formula  space group  case  experimental value  method  remark  total magnetic moment per atom [μB per atom]
K2NaFeF6  Fm-3m  -  -  DFT (PBE)  -  0.50
CuIn2GeO6  P-6m2  biaxially strained by +2.4% in the (0001) plane  -  DFT (PBEsol)  -  0.11
hexagonal GdH3O3  -  biaxially strained by -0.5% in the (0001) plane  unstrained GdH3O3 (P63/m): saturation moment per atom 0.9986 μB (powder, in a saturating field, 2 K, SQUID magnetisation)  DFT (PBE)  -  1.00
Cs2LiMn3F12  R-3m  -  -  DFT (r2SCAN)  -  0.22
V2NbMoO8  Pm  -  -  DFT (PBE)  -  0.33
FeSb2  Fmmm  -  -  DFT (PBE)  not the ground state  0.00
EuSrS2  P4/mmm  -  -  DFT (PBE)  -  1.75
VBiAl2O6  R3  using the ScBiAl2O6 cell parameters  -  DFT (PBE)  -  0.20
Heusler MnCo2Ga  -  -  saturation moment per atom 1.012 μB (L21 full Heusler (Cu2MnAl type), magnetometry)  DFT (r2SCAN)  -  1.09
TiHf2NbO8  Cmm2  -  -  hybrid DFT (HSE06)  -  0.08
AgCrS2  R3m  -  -  DFT (r2SCAN)  -  0.75
CsV3O8  P2_1/m  -  -  DFT (r2SCAN)  -  0.00
Eu2Ir6Rh6P7  P-3  -  -  PBE+U  -  0.66
Pt2CoCu9  P4/mmm  -  -  optB86b-vdW  -  0.12
B2 MnNi  Pm-3m  -  -  DFT (LDA)  not the ground state  0.00
FeCoPdCu  Pmmm  -  -  DFT (PBEsol)  -  1.23